GFN1-xTB (tight binding) run on trigonal Sn3Ge5 in No. 156, under 0.5 GPa pressure finished: volume = 27.3 A^3/atom
PBE run on SrTiSi2 in Pmc21, at 2 GPa finished: volume = 21.8 A^3/atom
PBEsol run on monoclinic MgLa2TiO6 in No. 14, uniaxial strain ε = +1.6% along [100] finished: volume = 12.1 A^3/atom [experiment: unstrained MgLa2TiO6 (P21/c): volume = 12.10 Å³/atom (diffraction)]
PBE+U run on monoclinic BaCuVF7 in No. 5 finished: volume = 13.9 A^3/atom
PBEsol run on GeSi15 in Amm2, -0.8% biaxial strain in the (010) plane finished: volume = 20.1 A^3/atom
r2SCAN run on Al2PAs in R3m, at 1.5 GPa finished: volume = 21.4 A^3/atom
LAK run on PbZnS2 in R-3m, at 2 GPa finished: volume = 21.4 A^3/atom
PET-OMat-S (machine-learned potential) run on CuPt-ordered GaAlAs2 in R3m, at 0.5 GPa finished: volume = 23.5 A^3/atom
MACE-MPA-0 (machine-learned potential) run on gaspéite (NiCO3) finished: volume = 9.2 A^3/atom [experiment: volume = 8.98 Å³/atom (diffraction)]
PBE run on monoclinic AuB3P3 in No. 6 finished: volume = 16.6 A^3/atom
MACE-MPA-0 (machine-learned potential) run on RuCoSi4 in R-3m finished: volume = 14.0 A^3/atom
GFN1-xTB (tight binding) run on NbSi3C4 in P3m1 finished: volume = 11.9 A^3/atom
PET-OMat-S (machine-learned potential) run on trigonal ZrSiC2 in No. 156 finished: volume = 13.5 A^3/atom
GFN1-xTB (tight binding) run on rock-salt AgCl in No. 225, (110)-plane biaxial strain: -3% finished: volume = 21.4 A^3/atom [experiment: unstrained AgCl (Fm-3m): volume = 21.33 Å³/atom (diffraction)]
PBE run on orthorhombic AgAl in No. 65, under 2.5 GPa pressure finished: volume = 16.8 A^3/atom [experiment: AgAl (R-3m) at ambient pressure: volume = 17.18 Å³/atom (diffraction)]
PBE run on hexagonal ErCrPb in No. 189 finished: volume = 23.3 A^3/atom